First-principles data

With MACE-MPA-0 (machine-learned potential), we obtain for Li2GaAlSe2S2 (space group C2) (on the lattice of Li2InAlSe2S2) (remark: without LO-TO splitting) a highest zone-center phonon frequency of 370 cm⁻¹.
With optPBE-vdW, we obtain for BaPtF6 (space group R-3m) a shear modulus (Hill average) of 23.39 GPa, a Young's modulus (Hill average) of 61.40 GPa, an elastic constant C11 of 84.47 GPa, an elastic constant C12 of 39.57 GPa and an elastic constant C13 of 32.54 GPa.
With optB88-vdW, we obtain for ScRhPtPd (space group Pmmm) a density of states within about 0.2 eV of the Fermi level of 1.064 states/eV per atom and a mean Fermi velocity of 3.418 10⁵ m/s.
Calculations on TaWZr2C4 (space group P2/m) with LDA yield a calculated band gap of 0.0 eV.
With PBE0, we obtain for Ga5P2As3 (space group I-4m2) a calculated smallest direct gap of 2.435 eV. As measured, GaAs0.6P0.4 (alloy, F-43m) has a band gap of 1.91 eV (300 K).
Calculations on Sc3AlGeO8 (space group Cm) with r2SCAN yield a volume of 11 Å³ per atom.
Calculations on BaTiP2S8 (space group P-3) (biaxially strained by +4.5% in the (0001) plane) with DD-RSH-CAM yield a calculated band gap of 1.8 eV.
With r2SCAN+rVV10, we obtain for Cd4Hg2Se2TeS3 (space group C2) (at 2 GPa) a volume of 27 Å³ per atom.
With HSE06, we obtain for HfVO4 (space group I41md) a volume of 11 Å³ per atom.
With r2SCAN, we obtain for SnSi2Ge (space group Cm) a mean distance from Si to its 4 nearest neighbours of 2.461 Å and a mean distance from Sn to its 4 nearest neighbours of 2.600 Å.
With B3PW91, we obtain for NaBaSb (space group P4/nmm) (in the unit cell of NaBaAs) a calculated smallest direct gap of 1.229 eV.
With PBEsol, we obtain for AgAlSiSe4 (space group I-4) (-2% uniaxial deformation along [001]) a volume of 24 Å³ per atom.